| Compound | Space group | System | Method | Result | experiment |
|---|---|---|---|---|---|
| InTe | P6_3/mmc | - | PBEsol+D3 | calculated lowest direct band-gap energy E_dir 0.267 eV | InTe (P63/mmc): band gap 1.8 eV (film, 2 layers, scanning tunnelling spectroscopy) |
| Li6NBr3 | I4/m | input geometry with Cm symmetry | PBE | cell volume per atom 18 Å3/atom | Li6NBr3 (Fm-3m): volume 17.59 Å³/atom (diffraction) |